Simulation summary

ordered PbS₀.₅Te₀.₅ in R3̄m (R3̄m ordering, 38% unlike pairs) was studied in DFT-PBEsol, where its energy relative to the R-3m order with 25% unlike pairs equals -0.400 meV/atom.
Within DFT-PBEsol, BaIrNiSi₂ in I4̄m2 is found to have a density of states within about 0.2 eV of the Fermi level of 0.594 states/eV per atom, a shear modulus (Hill average) of 32.04 GPa, a Young's modulus (Hill average) of 83.00 GPa, an elastic constant C11 of 137.0 GPa, an elastic constant C12 of 28.20 GPa and an elastic constant C13 of 59.40 GPa.
Within SOGGA, Ba₂O₆PbSn in P4/mmm is found to have a density of states within about 0.2 eV of the Fermi level of 0.229 states/eV per atom.
BaPd₂Sb₂ in I4/mmm (under uniaxial strain of +3.6% in the [100] direction) was studied in PET-MAD-S 1.6 (machine-learned potential), where its volume equals 25.3 Å³ per atom.
Within r²SCAN+D3(BJ), ordered CrS₁.₅Se₀.₅ in P3m1 ((0001) plane strained biaxially by +1%) is found to have a strain normal to the (0001) plane of -0.769 %.
MoPt₂ in Immm (at 4 gigapascals) was studied in DFT-r2SCAN, where its longest distance from Mo to its first shell of neighbours equals 2.783 Å and its change in volume equals -1.310 %.
C₁₄H₁₈Br₂At₂N₂ in P1̄ was studied in PET-MAD-S 1.6 (machine-learned potential), where its formation energy equals -0.15 eV per atom.
Within r²SCAN+rVV10, MoS₃ in Pnma ((001) plane strained biaxially by +1.2%) is found to have a lattice constant a of 15.10 Å, a lattice constant b of 4.472 Å, a lattice constant c of 5.867 Å, a density of 3.221 g/cm³, a mean distance to the nearest neighbour of 2.186 Å and a shortest distance from S to its first shell of neighbours of 2.102 Å.
F₃₄Fe₇Sn₇ in C2/m (using the Fe₇Pb₇F₃₄ cell parameters) was studied in PBEsol0 (remark: doubtful: the cell isn't fully relaxed), where its theoretical band gap equals 2.25 eV.
Within PET-OMAD-S (machine-learned potential), GaLiSe₄Sn in Aem2 is found to have a shear modulus (Hill average) of 14.79 GPa, a Young's modulus (Hill average) of 36.54 GPa, a highest zone-centre vibration of the computed cell of 383.4 cm⁻¹, an energy relative to the I-4 order of 38.82 meV/atom, a Poisson's ratio (Hill average) of 0.235 and a longitudinal speed of sound in a polycrystal of 2.989 km/s.
Within PET-OMAD-S (machine-learned potential), As₂In₃Sb in Immm ((001) plane strained biaxially by +2%) is found to have an energy relative to the unstrained cell of 4.511 meV/atom and a mean in-plane stress, positive in tension of 1.472 GPa.
Within DFT-PBEsol, HfPdRuGa in F-43m is found to have a formation energy of -0.63 eV per atom.
Within DFT (LDA), Co3CuIn2 in P3m1 (at 4.5 GPa) is found to have a density of states within about 0.2 eV of the Fermi level of 1.140 states/eV per atom, a spin polarisation near the Fermi level of -62.35 % and a largest spin moment on one atom of 1.446 μB.
Within r²SCAN+rVV10, MoS₂ in P6̄m2 (at 2 gigapascals) is found to have a volume of 17.9 Å³ per atom. In experiments on MoS2 (R3m) at ambient pressure, the volume is 17.61 Å³/atom (diffraction).
Within HSE06+D3(BJ), F in I4/m (at 8 GPa) is found to have a theoretical smallest direct gap of 5.886 eV.
Within rSCAN, BrClCuO₂Pb₂ in I4mm is found to have a density of states within about 0.2 eV of the Fermi level of 0.145 states/eV per atom.